r2SCAN run on yttrium chromium germanide Y2Cr3Ge [C2, No. 5] finished: shear modulus μ = 42 GPa, modulus of elasticity in tension = 106 GPa
r2SCAN run on vanadium tungsten nitride V3WN4 [P-6m2, No. 187] finished: shear modulus μ = 273 GPa, modulus of elasticity in tension = 656 GPa
r2SCAN+rVV10 run on chalcopyrite ZnGeP2 [I-42d, No. 122] finished: shear modulus μ = 55 GPa, modulus of elasticity in tension = 137 GPa
PBEsol run on MnCrTa2N2 [P4mm] finished: shear modulus μ = 177 GPa, modulus of elasticity in tension = 450 GPa
r2SCAN run on FeAl2 [Fd-3m] finished: shear modulus μ = 66 GPa, modulus of elasticity in tension = 167 GPa
r2SCAN run on Ir5Ni5Ba7Rb3O30 [R3m, No. 160] finished: shear modulus μ = 35 GPa, modulus of elasticity in tension = 93 GPa
r2SCAN run on Yb2Si2O7 [C2/m, No. 12] finished: shear modulus μ = 67 GPa, modulus of elasticity in tension = 175 GPa [experiment: shear modulus 62 GPa, Young's modulus 168 GPa (β)]
r2SCAN run on Fe5Ta3O15 [C2/c] finished: shear modulus μ = 48 GPa, modulus of elasticity in tension = 129 GPa